Calculated properties

When normal spinel Al2MgO4 (-3% biaxial strain parallel to (001)) is calculated with DFT-LDA (remark: doubtful), the hole effective mass (harmonic mean over directions) is 1.821 m_0.
When Ti2CGe MAX phase (+0.75% [0001] uniaxial strain) is calculated with r2SCAN meta-GGA (remark: doubtful), the DOS within ~0.2 eV of EF is 0.392 states/eV per atom.
We ran WC on L12 Pd3Sc (Pm-3m) and found that its DOS within ~0.2 eV of EF is 0.718 states/eV per atom and its mean carrier speed at the Fermi energy is 3.552 10⁵ m/s.
When α-GeTe (R3m) (+3% biaxial strain parallel to (11-20)) is calculated with r2SCAN meta-GGA (remark: without LO-TO splitting), the top zone-centre optical mode is 163 cm⁻¹. As measured, unstrained GeTe (rhombohedral, R3m) has a highest zone-centre phonon of 123 cm⁻¹ (A1 mode, Raman).
We ran DFT (PBE) on Au (Fm-3m) and found that its volume is 18.3 Å³ per atom. When it is measured, the volume is 16.96 Å³/atom (diffraction).
We ran DFT-LDA on HfSiO4 (I41/amd) and found that its calculated minimum direct band gap is 5.734 eV.
When zinc blende ZnO is calculated with revTPSS, the E − EWZ is 8.83 meV/atom.
We ran DFT (PBE) on rock salt LiCl and found that its calculated bandgap energy is 6.26 eV. Experiment gives it a band gap of 9.33 eV.
When hcp Pb (P63/mmc) is calculated with PET-OMat-S (machine-learned potential), the E − E_fcc is 8.99 meV/atom.
We ran DFT-LDA on rorisite (CaFCl) and found that its volume is 16.1 Å³ per atom. When CaFCl (P4/nmm) is measured, the volume is 17.23 Å³/atom (diffraction).
We ran DFT (PBE) on Nb2LiNaO6 (R3) and found that its formation enthalpy is -2.54 eV/atom.
When CaF2 (Fm-3m) is calculated with DFT-LDA, the volume is 12.6 Å³ per atom. Measurements on CaF2 (Fm-3m) find a volume of 13.50 Å³/atom (100 K, diffraction).